DFT results

| Compound | Space group | System | Method | Remark | Result | lab value |
|---|---|---|---|---|---|---|
| cubic YOs2 | No. 227 | (111)-oriented surface | r2SCAN | - | workfunction 2.66 eV | - |
| cubic perovskite CsMgH3 | - | - | HSE06 | - | calculated band gap E_g 2.84 eV | - |
| triclinic CsB2F7 | No. 1 | - | r2SCAN0 | - | calculated band gap E_g 11.57 eV | - |
| B-type Eu2O3 | - | - | r2SCAN | - | mass density 7.99 g cm⁻³; E_compound − E_competing phases 28 meV atom⁻¹; crystal binding energy relative to isolated atoms 5.69 eV atom⁻¹ | density 7.951 g/cm³ (B-type, monoclinic, theoretical (fully dense)), cohesive energy 5.69 eV per atom (monoclinic, atomization enthalpy at 298 K, thermochemical cycle) |
| Tl2Sn(BO3)2 | R-3m | - | HSE06 | - | calculated band gap E_g 4.50 eV | - |
| trigonal Mn7Br13 | No. 143 | - | r2SCAN+U+rVV10 | - | volume 27.0 Å³ per atom | - |
| hexagonal LuFe2Co3 | No. 191 | - | r2SCAN | - | largest atom-resolved magnetic moment 2.80 Bohr magnetons; saturation magnetization 1.37 T; abs(P(E_F)) 51 %; energy advantage of parallel spin alignment over the best alternative arrangement 147 meV per magnetic atom | - |
| hexagonal SrAuSb | No. 194 | - | r2SCAN | - | mass density 7.96 g cm⁻³; E_compound − E_competing phases -132 meV atom⁻¹; crystal binding energy relative to isolated atoms 3.61 eV atom⁻¹; electronic DOS g(E_F) 0.03 per eV per atom | - |
| MnFe2Sb2O10 | C2 | - | r2SCAN+U | the magnetic order is undecided | magnetic moment per atom 0.00 μB per atom | - |
| TlTaB2O6 | Pmn21 | - | r2SCAN, harmonic | - | r2SCAN wavenumber of the lowest Γ-point optical phonon (negative when imaginary) -17 1/cm; max. phonon frequency at q = 0 (r2SCAN, without NAC) 1510 1/cm; ω_min at cell-doubling q-points (r2SCAN, negative if imaginary) -46 1/cm; r²SCAN minimum phonon frequency (negative if imaginary, otherwise set to 0) -46 1/cm; maximum phonon energy ħω_max (r²SCAN) 1523 1/cm | - |
| rhombohedral CsCaCl3 | No. 167 | - | DD-r2SCANH with spin-orbit coupling | - | calculated band gap E_g 8.84 eV | - |
| monoclinic IrPbBi3Br2 | No. 12 | - | PBE | - | magnetic moment per atom 0.00 μB per atom | - |
| triclinic BiCoF6 | No. 2 | - | r2SCAN+U | - | largest atom-resolved magnetic moment 3.15 Bohr magnetons; saturation magnetization 0.00 T; energy advantage of parallel spin alignment over the best alternative arrangement -7 meV per magnetic atom | - |
| trigonal PbCdSe2 | No. 156 | - | r2SCAN+rVV10 | - | mass density 6.75 g cm⁻³; E_compound − E_competing phases 49 meV atom⁻¹; crystal binding energy relative to isolated atoms 3.11 eV atom⁻¹ | - |
| K2MnVF6 | Fm-3m | - | PBE | - | magnetic moment per atom 0.20 μB per atom | - |
| trigonal Mg2CdSb2 | No. 156 | - | HSE06 | - | calculated direct gap E_g^dir 1.14 eV; mass density 5.09 g cm⁻³; E_compound − E_competing phases 11 meV atom⁻¹ | - |
| MnCrSe2Br | Pnma | - | r2SCAN+rVV10 | - | magnetic moment per atom 0.00 μB per atom | - |
| hexagonal K2TiSi3O9 | No. 176 | - | r2SCANh | - | calculated direct gap E_g^dir 4.85 eV; mass density 2.99 g cm⁻³; E_compound − E_competing phases -19 meV atom⁻¹ | - |
| monoclinic SrMn2O4 | No. 14 | - | r2SCAN+U+rVV10 | - | volume 12.9 Å³ per atom | - |
| wurtzite AlN | P63mc | - | DD-RSH-CAM | - | calculated band gap E_g 6.47 eV | band gap 6.28 eV |
| tetragonal Rb2NiMnCl6 | No. 123 | - | r2SCANh | - | E_form -1.83 eV atom⁻¹ | - |
| tetragonal PbWO4 | No. 141 | compare: structure | PBE | - | volume per atom (PBE) 17.96 Å³ per atom; PBE formation energy -1.919 eV atom⁻¹ | PbWO4 (I41/a): volume 15.04 Å³/atom (290 K, diffraction), formation enthalpy -1121 kJ/mol (298 K, Kubaschewski's thermochemical tables) |
| PdPtF6 | R-3 | - | r2SCAN | - | mass density 6.59 g cm⁻³; E_compound − E_competing phases -94 meV atom⁻¹; crystal binding energy relative to isolated atoms 3.41 eV atom⁻¹ | - |
| tetragonal Mn2TlSbTe | No. 109 | - | a test of r2SCAN's magnetic order (no splitting calculated) | - | mean AM spin splitting at the HSE06 level 0.000 eV | - |